First-principles data

Mg5S3Te2 (space group I-4m2, #119) was studied in r²SCAN, where its wavenumber of the lowest-lying optical phonon at the Brillouin zone centre (negative if imaginary) equals 43.76 cm-1.
Within r²SCAN, TlAsF6 (space group R-3, #148) ((11-20) plane strained biaxially by +1.5%) is found to have a wavenumber of the lowest-lying optical phonon at the Brillouin zone centre (negative if imaginary) of 40.85 cm-1, an average ε∞ of 2.338 and a direction-averaged n(0) of 1.529.
the chromium iridium telluride CrIrTe (space group Cmcm, #63) (shear strain of +3.6% between the [010] and [001] directions) was studied in r²SCAN+D3(BJ), where its wavenumber of the lowest-lying optical phonon at the Brillouin zone centre (negative if imaginary) equals 79.54 cm-1.
Mg2AsP7 (space group P1, #1) (+2% equibiaxial strain in (001), other strain components zero) was studied in HSE06, where its wavenumber of the lowest-lying optical phonon at the Brillouin zone centre (negative if imaginary) equals 93.55 cm-1.
Within optPBE-vdW, Cs2H6GeO6 (space group R-3, #148) is found to have a wavenumber of the lowest-lying optical phonon at the Brillouin zone centre (negative if imaginary) of 59.14 cm-1.
Within SevenNet-0 (machine-learned potential), the yttrium aluminum arsenide Y3AlAs4 (space group R3m, #160) is found to have a wavenumber of the lowest-lying optical phonon at the Brillouin zone centre (negative if imaginary) of 25.97 cm-1.
Within PBE0-1/3, the strontium tin tungsten oxide SrSnWO6 (space group P312, #149) is found to have a wavenumber of the lowest-lying optical phonon at the Brillouin zone centre (negative if imaginary) of 76.61 cm-1.
Within PET-OMAD-S (machine-learned potential), Ba2SiS4 (space group Ama2, #40) is found to have a wavenumber of the lowest-lying optical phonon at the Brillouin zone centre (negative if imaginary) of 35.22 cm-1.
Within PBEsol, Ge3CO8 (space group C2, #5) is found to have a wavenumber of the lowest-lying optical phonon at the Brillouin zone centre (negative if imaginary) of 52.66 cm-1, an average ε∞ of 2.681 and a direction-averaged n(0) of 1.637.
the magnesium cadmium sulfide MgCd3S4 (space group R3m, #160) was studied in r²SCAN, where its wavenumber of the lowest-lying optical phonon at the Brillouin zone centre (negative if imaginary) equals 34.46 cm-1, its orientation-averaged phonon thermal conductivity at 300 K equals 9.840 W/(m K), its κ_lat ⊥ c at 300 K equals 11.13 W/(m K) and its average lattice thermal conductivity of the isotopically pure crystal at 300 K equals 10.21 W/(m K).
Al2BP2As (space group P3m1) (-1.5% biaxial strain in the (10-10) plane) was studied in PBEsol, where its wavenumber of the lowest-lying optical phonon at the Brillouin zone centre (negative if imaginary) equals 80.45 cm-1, its orientation-averaged phonon thermal conductivity at 300 K equals 38.60 W/(m K), its κ_lat ⊥ c at 300 K equals 42.78 W/(m K), its phonon thermal conductivity along the c-axis at 300 K equals 30.26 W/(m K) and its average lattice thermal conductivity of the isotopically pure crystal at 300 K equals 38.86 W/(m K).
Within HSEsol, intermetallic ZrAl2 (space group P6/mmm, #191) is found to have a wavenumber of the lowest-lying optical phonon at the Brillouin zone centre (negative if imaginary) of 151.0 cm-1.
Within PBEsol, Sr5MgS6 (space group C2/m) (-1.2% uniaxial strain along [010]) is found to have a wavenumber of the lowest-lying optical phonon at the Brillouin zone centre (negative if imaginary) of 96.12 cm-1.
Within r²SCAN, intermetallic ZnCd3Zr4Bi4 (space group I4mm, #107) is found to have a wavenumber of the lowest-lying optical phonon at the Brillouin zone centre (negative if imaginary) of 55.75 cm-1.
intermetallic Pt5Au (space group P4/mmm, #123) ((001) plane strained biaxially by -2.4%) was studied in EAM (force field), where its wavenumber of the lowest-lying optical phonon at the Brillouin zone centre (negative if imaginary) equals 45.89 cm-1.
Ca2SrI6 (space group P-62m) was studied in PBEsol, where its wavenumber of the lowest-lying optical phonon at the Brillouin zone centre (negative if imaginary) equals -67.12 cm-1, its average ε∞ equals 5.131, its direction-averaged n(0) equals 2.265 and its birefringence (ne − no) equals -0.002.
Within r²SCAN, the francium silver fluoride FrAgF5 (space group C2/m, #12) is found to have a wavenumber of the lowest-lying optical phonon at the Brillouin zone centre (negative if imaginary) of 49.32 cm-1.
In3AlN3Sb (space group Cm, #8) was studied in PET-MAD-S 1.6 (machine-learned potential), where its wavenumber of the lowest-lying optical phonon at the Brillouin zone centre (negative if imaginary) equals 77.14 cm-1.
Within PBEsol, the strontium lanthanum rhodium nitride SrLaRh2N2 (space group P-4m2, #115) is found to have a wavenumber of the lowest-lying optical phonon at the Brillouin zone centre (negative if imaginary) of 82.85 cm-1.
Within MACE-MPA-0 (machine-learned potential), In4As2NP (space group Cm, #8) ([001] axis strained uniaxially by +1%) is found to have a wavenumber of the lowest-lying optical phonon at the Brillouin zone centre (negative if imaginary) of 46.55 cm-1.
Within PBEsol, Ag2ZnSnS4 (space group I-42m) is found to have a wavenumber of the lowest-lying optical phonon at the Brillouin zone centre (negative if imaginary) of 44.37 cm-1, an orientation-averaged phonon thermal conductivity at 300 K of 1.861 W/(m K), a κ_lat ⊥ c at 300 K of 2.079 W/(m K), a phonon thermal conductivity along the c-axis at 300 K of 1.424 W/(m K) and an average lattice thermal conductivity of the isotopically pure crystal at 300 K of 1.877 W/(m K).
Sr4Te3 (space group R-3m) was studied in PBEsol, where its wavenumber of the lowest-lying optical phonon at the Brillouin zone centre (negative if imaginary) equals 38.36 cm-1.
Within MACE-MPA-0 (machine-learned potential), In3AlSb2As2 (space group R3m, #160) ((0001) plane strained biaxially by -2.4%) is found to have a wavenumber of the lowest-lying optical phonon at the Brillouin zone centre (negative if imaginary) of 25.40 cm-1.
Within r²SCAN+D3(BJ), AsF4 (space group P1, #1) is found to have a wavenumber of the lowest-lying optical phonon at the Brillouin zone centre (negative if imaginary) of 41.52 cm-1.
the tantalum indium carbide Ta2InC (space group R3m, #160) (at the lattice parameters of Hf2InC) was studied in PET-OMAD-S (machine-learned potential), where its wavenumber of the lowest-lying optical phonon at the Brillouin zone centre (negative if imaginary) equals 58.03 cm-1.
A15 V3Ga was studied in PET-OMat-S (machine-learned potential), where its wavenumber of the lowest-lying optical phonon at the Brillouin zone centre (negative if imaginary) equals 99.32 cm-1.
B1 MgSe ([111] axis strained uniaxially by -4.5%) was studied in PBEsol, where its wavenumber of the lowest-lying optical phonon at the Brillouin zone centre (negative if imaginary) equals 199.1 cm-1, its average ε∞ equals 6.651, its direction-averaged n(0) equals 2.579 and its birefringence (ne − no) equals -0.009. In the lab, unstrained MgSe (rock salt, Fm-3m) shows an electronic permittivity of 5.9 and a refractive index of 2.44 (at 589 nm).
GdAgGa2Al (space group I-4m2) was studied in PET-OMat-S (machine-learned potential), where its wavenumber of the lowest-lying optical phonon at the Brillouin zone centre (negative if imaginary) equals 59.47 cm-1.
the yttrium palladium phosphide YPdP (space group P63/mmc, #194) (+3% equibiaxial strain in (0001), other strain components zero) was studied in HISS, where its wavenumber of the lowest-lying optical phonon at the Brillouin zone centre (negative if imaginary) equals 27.29 cm-1.
the yttrium aluminum oxide YAlO3 (space group Pnma, #62) (at 6 GPa) was studied in r²SCAN, where its wavenumber of the lowest-lying optical phonon at the Brillouin zone centre (negative if imaginary) equals 136.2 cm-1, its average ε∞ equals 3.850 and its direction-averaged n(0) equals 1.962. Experimentally, YAlO3 (Pnma) at ambient pressure has a refractive index of 1.97 (mean index). Experimentally, YAlO3 (orthorhombic distorted perovskite (Pbnm), Pnma) at ambient pressure has an electronic permittivity of 3.677 (single crystal, along a, 300 K, spectroscopic ellipsometry).
Within PBEsol+D4, RbMgH2F (space group P4/mmm) (+2.25% uniaxial strain along [110]) is found to have a wavenumber of the lowest-lying optical phonon at the Brillouin zone centre (negative if imaginary) of 146.0 cm-1, an average ε∞ of 3.145 and a direction-averaged n(0) of 1.773.
intermetallic Nb6Cu3Ag (space group Amm2, #38) ((010) plane strained biaxially by -2.25%) was studied in PBEsol, where its wavenumber of the lowest-lying optical phonon at the Brillouin zone centre (negative if imaginary) equals 50.76 cm-1.